Simulation summary

CuSnP2O8 (P2_1/m, no. 11) was studied in r2SCAN, where its average volume per atom equals 12.1 Å³/atom.
Within r2SCAN, HfPd6Sb (P4/mmm) is found to have an average volume per atom of 16.0 Å³/atom.
Within r2SCAN, Pb2Pd (I4/mcm, no. 140) is found to have an average volume per atom of 23.6 Å³/atom. Experiment gives it a volume of 22.95 Å³/atom (diffraction).
InPtRhMg (F-43m, no. 216) was studied in r2SCAN, where its average volume per atom equals 16.0 Å³/atom.
Within r2SCAN, ordered Hf0.5Zr0.5ZnGa (P-3m1, no. 164) is found to have an average volume per atom of 16.8 Å³/atom.
Within r2SCAN+rVV10, Fr2SeI4 (I4/mmm, no. 139) is found to have an average volume per atom of 52.0 Å³/atom.
Lu6Si4O17 (P2/c) was studied in r2SCAN, where its average volume per atom equals 12.7 Å³/atom.
Within r2SCAN, CsSe2IO8 (C2/m, no. 12) is found to have an average volume per atom of 18.2 Å³/atom.
Within r2SCAN, Ga2Pd7Ba3 (R-3m, no. 166) is found to have an average volume per atom of 20.6 Å³/atom.
Within r2SCAN+rVV10, Rb3HPo (Pm-3m) is found to have an average volume per atom of 35.6 Å³/atom.
NpAgCs2I6 (P-3m1, no. 164) was studied in r2SCAN+rVV10, where its average volume per atom equals 42.9 Å³/atom.
Within r2SCAN+rVV10, C12H22O4Pb (P-1) is found to have an average volume per atom of 8.5 Å³/atom.
Sr2CaSnTe4 (P2/m) was studied in r2SCAN+rVV10, where its average volume per atom equals 34.7 Å³/atom.
Sn2BiS4 (R-3m, no. 166) was studied in r2SCAN+rVV10, where its average volume per atom equals 24.6 Å³/atom.
Within r2SCAN, SnScF5 (Immm, no. 71) is found to have an average volume per atom of 17.3 Å³/atom.
Cu3Er2KSe5 (Cmcm, no. 63) was studied in r2SCAN, where its average volume per atom equals 22.2 Å³/atom.
Within r2SCAN, Sr2Ga2Al (C2/m) is found to have an average volume per atom of 28.4 Å³/atom.
TiNiSi-type CoMnGe was studied in r2SCAN, where its average volume per atom equals 13.0 Å³/atom.
Within r2SCAN, AmK2F6 (Immm, no. 71) is found to have an average volume per atom of 16.7 Å³/atom.
Within r2SCAN, SnZnY2 (P2_1/m, no. 11) is found to have an average volume per atom of 25.8 Å³/atom.
C22H24Cl2Cu2F2N4O12 (P-1, no. 2) was studied in r2SCAN+rVV10, where its average volume per atom equals 9.3 Å³/atom.
NpCl2F5 (P-1) was studied in r2SCAN+rVV10, where its average volume per atom equals 18.9 Å³/atom.
Cu6Pd12Te (R-3, no. 148) was studied in r2SCAN, where its average volume per atom equals 14.3 Å³/atom.
Within r2SCAN, Au3La5 (C2/m, no. 12) is found to have an average volume per atom of 30.1 Å³/atom.